Simulation summary

rhombohedral GaAl$_3$N$_2$As$_2$ (#160) was studied in PBEsol, where its formation energy equals -0.4 eV atom⁻¹.

triclinic Y$_2$Ga$_2$AlInN$_6$ (#1) (-0.75% uniaxial strain along [001]) was studied in HSE06@PBE, where its computed minimum direct band gap equals 3.648 eV.

In experiments on Zr3Al (Pm-3m), the density is 5.971 g/cm³ (X-ray density). Zr3Al (Pm-3n) was studied in PBEsol, where its ρ$_{calc}$ equals 6.067 g/cm³, its average nearest-neighbor distance equals 2.821 angstrom, its lattice parameter along the a axis equals 5.480 angstrom and its ⟨d$_{NN}$⟩ (Zr site, 14-fold coordination) equals 3.184 angstrom.

monoclinic RbOH (#11) was studied in PBEsol (remark: doubtful), where its reciprocal of the direction-averaged inverse hole effective mass equals 1.871 m₀.

TiSn3S8 (R-3m) (+2% uniaxial strain along [1-100], other dimensions held) was studied in HSE06, where its computed minimum direct band gap equals 1.403 eV.

As measured, NbC (Fm-3m) has a C44 of 150 GPa (rock salt, single crystal), a Poisson's ratio of 0.22 (298 K) and a Debye temperature of 790 K (calorimetric, T³ term of the low-temperature heat capacity). Within PBE, rock-salt NbC is found to have a C$_{44}$ of 176.7 GPa, a Voigt-Reuss-Hill Poisson ratio ν$_{VRH}$ of 0.216, a polycrystalline longitudinal elastic wave velocity v$_l$ of 8.690 km s⁻¹, a polycrystalline shear wave velocity of 5.227 km s⁻¹ and an elastic-constant Debye temperature T$_D$ of 768.7 K.

hexagonal W$_3$MoS$_8$ (#187) (+4.5% biaxial strain in the (0001) plane) was studied in PBE+D3(BJ), where its average volume per atom equals 19 Å^3/atom.

hexagonal TiTaN$_2$ (#187) (at 2 GPa) was studied in PBEsol, where its lattice parameter along the a axis equals 2.929 angstrom, its cell parameter along the c axis equals 5.296 angstrom, its ρ$_{calc}$ equals 10.84 g/cm³ and its average nearest-neighbor distance equals 2.141 angstrom.

When TiTe2 (P-3m1) is measured, the bulk modulus is 28.6 GPa (1T, CdI2-type trigonal, powder, high-pressure synchrotron XRD). 1T-TiTe2 (P-3m1) was studied in PBE+D3(BJ), where its B$_0$ equals 42 GPa.

Within HSE06@PBE, K4Cl3Br (Pmmm) (+1.2% biaxial strain in the (010) plane) is found to have a computed minimum direct band gap of 6.002 eV.

Within PBE, monoclinic WMoTe$_4$ (#12) is found to have a computed electronic band gap of 0.9 eV.

Within revPBE, orthorhombic ZrP$_2$S$_6$ (#43) is found to have a computed electronic band gap of 2.0 eV.

In the lab, unstrained SnO2 (P42/mnm) shows a volume of 11.92 Å³/atom (diffraction). anatase-type SnO$_2$ (-1.2% biaxial strain in the (001) plane) was studied in PET-OMat-S (machine-learned potential), where its average volume per atom equals 14 Å^3/atom.

LaCo8Si5 (I4/mcm) was studied in PBE, where its net magnetization equals 0.2 μ_B/atom.

Within PET-MAD-S 1.6 (machine-learned potential), hexagonal InAl$_3$C$_3$ (#187) (-1% uniaxial strain along [0001]) is found to have an average volume per atom of 14 Å^3/atom.

Within MACE-MPA-0 (machine-learned potential), SnGeSi10 (Cm) (-1% biaxial strain in the (100) plane) is found to have an average volume per atom of 22 Å^3/atom.

Within PBE+D3(BJ), Janus SnSSe (P3m1) (-1.5% biaxial strain in the (0001) plane) is found to have an average volume per atom of 24 Å^3/atom.

orthorhombic MgCr$_2$O$_4$ (#36) (+1% uniaxial strain along [001], other dimensions held) was studied in PBE, where its average nearest-neighbor distance equals 2.000 angstrom, its shortest O–X distance (X in the first shell) equals 1.980 angstrom and its longest center-to-vertex distance in the O coordination polyhedron equals 2.278 angstrom.

When VO2 (phase not stated) is measured, the band gap is 0.67 eV (semiconducting state, below transition). Within PBE+D2, VO2 (I4/m) is found to have a computed electronic band gap of 0.0 eV.

Within WC, Sr2BiNbO6 (P4/mmm) is found to have a N(E) within ~0.2 eV of E$_F$ of 0.122 states/eV per atom.

As measured, Sb2SeTe2 (R-3m) has a volume of 30.32 Å³/atom (302 K, diffraction). Within rev-vdW-DF2, tetradymite-type Sb2SeTe2 (R-3m) is found to have an average volume per atom of 31 Å^3/atom.

tetragonal PbBaZr$_2$O$_6$ (#123) (-1% uniaxial strain along [100]) was studied in PBEsol, where its average volume per atom equals 14 Å^3/atom.

Within PBEsol, a two-dimensional (2D) nanosheet of TiMoSe$_2$Te$_2$ is found to have a N(E) within ~0.2 eV of E$_F$ of 0.562 states/eV per atom.

When Sb (Fm-3m) is measured, the volume is 24.49 Å³/atom (diffraction). Within SevenNet-0 (machine-learned potential), cubic Sb (#225) is found to have an average volume per atom of 28 Å^3/atom.

Experiment gives Al0.75Ga0.25N (alloy, wurtzite, P63mc) a band gap of 5.25 eV (film, 300 K, deep-UV photoluminescence). Within HSE06@PBE, cubic GaAl$_3$N$_4$ (#215) (-1.6% biaxial strain in the (001) plane) is found to have a computed electronic band gap of 4.6 eV.

Within r²SCAN, Ba3Fe2O6 (I4/mmm) is found to have a net magnetization of 0.0 μ_B/atom.

When GaAl2N3 (alloy, P63mc) is measured, the band gap is 4.87 eV (film, optical transmittance and reflectance). GaAl2N3 (P3m1) was studied in HSE06@PBE, where its computed electronic band gap equals 4.1 eV.

B2 YZn (+2% biaxial strain in the (111) plane, other dimensions held) was studied in r²SCAN, where its N(E) within ~0.2 eV of E$_F$ equals 0.901 states/eV per atom, its Fermi velocity averaged over the Fermi surface equals 3.925 10⁵ m/s, its E$_{strained}$ − E$_{unstrained}$ equals 8.659 meV atom⁻¹ and its half-trace of the in-plane stress tensor (compression negative) equals 2.963 GPa.

trigonal Ga$_3$Al$_5$As$_8$ (#156) (-2.4% biaxial strain in the (11-20) plane) was studied in LDA, where its reciprocal of the direction-averaged inverse hole effective mass equals 0.226 m₀, its E$_{strained}$ − E$_{unstrained}$ equals 12.55 meV atom⁻¹ and its half-trace of the in-plane stress tensor (compression negative) equals -3.782 GPa.

Within r²SCAN, tetragonal CdSnO$_2$ (#129) (at 3 GPa) is found to have a lattice parameter along the a axis of 4.065 angstrom, a cell parameter along the c axis of 9.173 angstrom, a ρ$_{calc}$ of 5.766 g/cm³, an average nearest-neighbor distance of 2.222 angstrom, a shortest Sn–X distance (X in the first shell) of 2.273 angstrom and a longest center-to-vertex distance in the Sn coordination polyhedron of 2.273 angstrom.

Within SevenNet-0 (machine-learned potential), tetragonal Ru$_3$Rh$_2$Al$_5$ (#123) (-1% biaxial strain in the (100) plane) is found to have an E$_{strained}$ − E$_{unstrained}$ of 2.086 meV atom⁻¹ and a half-trace of the in-plane stress tensor (compression negative) of -2.353 GPa.

Within rev-vdW-DF2, orthorhombic SiSe$_2$ (#72) is found to have a lowest ω$_{opt}$(Γ) (< 0 if imaginary) of 54.17 cm⁻¹.